Calculated properties

Q: What does GGA-PBEsol give for the (11-20) surface of CdHgS2 in P3m1 (6.2 Å film)?
A: The electron affinity (EA) is 4.3 eV.

Q: What does GGA-PBE give for the (11-20) facet of MgCd2O3 in P3m1, No. 156 (film thickness 3.5 Å)?
A: The electron affinity (EA) is 3.8 eV.

Task: estimate the rev-vdW-DF2 result for a freestanding sheet of rucklidgeite (PbBi2Te4) (2-layer-thick film).
Answer: electron affinity (EA) 4.6 eV

Task: estimate the HSE06@PBE result for the (11-20) facet of AlBNAs in R3m, No. 160 (film thickness 8.1 Å).
Answer: electron affinity (EA) 3.9 eV

Q: What does HSEsol give for a thin film exposing the (001) face of InI (indium(I) iodide) (thickness ≈ 12 Å, Au substituted for the outermost In)?
A: The electron affinity (EA) is 4.3 eV.

Task: estimate the GGA-PBEsol result for the (100) surface of In2SeS in Pmn21 (4.0 Å film).
Answer: electron affinity (EA) 4.2 eV

Q: What does GGA-PBEsol give for the (11-20) facet of WC-type tantalum arsenide (film thickness 6.8 Å)?
A: The electron affinity (EA) is 4.5 eV.

Q: What does DFT-LDA give for the (110) facet of B1 strontium oxide (film thickness 7.2 Å)?
A: The electron affinity (EA) is 1.6 eV.
In the lab, SrO (Fm-3m) shows an electron affinity of 1 eV.

Task: estimate the GGA-PBE result for a freestanding sheet of ordered TiSe0.5S1.5.
Answer: electron affinity (EA) 5.8 eV

Q: What does GGA-PBEsol give for a sheet of GeSb2Te4 (remark: doubtful)?
A: The electron affinity (EA) is 4.7 eV.

Task: estimate the r2SCAN+rVV10 result for the (0001) facet of geikielite (magnesium titanate) in R-3, No. 148 (film thickness 4.6 Å).
Answer: electron affinity (EA) 1.3 eV

Q: What does DFT-LDA give for the (11-20) facet of 2H-aluminum phosphide (film thickness 7.7 Å)?
A: The electron affinity (EA) is 4.2 eV.

Q: What does r²SCAN give for the (11-20) facet of InBP2 in P3m1, No. 156 (film thickness 5.4 Å)?
A: The electron affinity (EA) is 5.0 eV.

Task: estimate the r²SCAN result for the (110) facet of Si (silicon) in Ia-3, No. 206 (7.0 Å slab, dangling bonds saturated with H).
Answer: electron affinity (EA) 3.5 eV

Task: estimate the SCAN result for the (11-20) facet of CdZnNBr in R3m, No. 160 (film thickness 5.2 Å).
Answer: electron affinity (EA) 4.3 eV

Q: What does PBE+D3(BJ) give for a freestanding sheet of HfSn2S5Se in Cm, No. 8 (layer count 1) (remark: doubtful)?
A: The electron affinity (EA) is 5.5 eV.

Task: estimate the PBEsol+D3 result for a freestanding sheet of tetradymite-type Sb2SeTe2 in R-3m, No. 166 (2-layer-thick film).
Answer: electron affinity (EA) 4.2 eV

Q: What does GGA-PBEsol give for the (110) facet of delta-H4NBr (film thickness 8.4 Å)?
A: The electron affinity (EA) is 1.8 eV.

Q: What does GGA-PBEsol give for the (100) facet of InAgTe2 in P-42_1m, No. 113 (film thickness 14.7 Å)?
A: The electron affinity (EA) is 4.3 eV.

Task: estimate the GGA-PBEsol result for the (11-20) facet of AlBN2 in R3m, No. 160 (film thickness 8.5 Å).
Answer: electron affinity (EA) 2.7 eV

Task: estimate the GGA-PBE result for the (11-20) surface of TiSiC2 in P63mc (8.0 Å film).
Answer: electron affinity (EA) 3.4 eV

Q: What does WC give for the (010) facet of ordered GaP0.8As0.2 in Cm, No. 8 (film thickness 3.9 Å)?
A: The electron affinity (EA) is 3.7 eV.

Task: estimate the r2SCAN+D3(BJ) result for the (110) facet of zinc blende ZnS in F-43m, No. 216 (film thickness 15.2 Å).
Answer: electron affinity (EA) 3.4 eV
In experiments on it, the electron affinity is 3.8 eV ((110) face, photoemission ionisation energy minus band gap).

Task: estimate the PBE+D3(BJ) result for the (100) facet of Ga4AlP4As in Imm2, No. 44 (film thickness 3.9 Å).
Answer: electron affinity (EA) 3.8 eV